| formula | symmetry | system | functional | result | observed |
|---|---|---|---|---|---|
| ScVMo2 | #10 | (010) biaxial strain, ε∥ = +3%, ε⊥ = 0 | PBEsol | min. optical phonon freq. at Γ (imag. as negative) 79.32 1/cm | - |
| Hf2Fe3Ge | #194 | - | PBE | lattice parameter along the a axis 4.986 Å; c-axis length 8.088 Å | - |
| rhombohedral lanthanum aluminium oxide | #167 | - | PBE0@PBE | calculated Eg 6.65 eV | band gap 5.6 eV (single crystal, optical measurement) |
| sodium monoxide | #194 | - | PBE | calculated Eg 1.55 eV | - |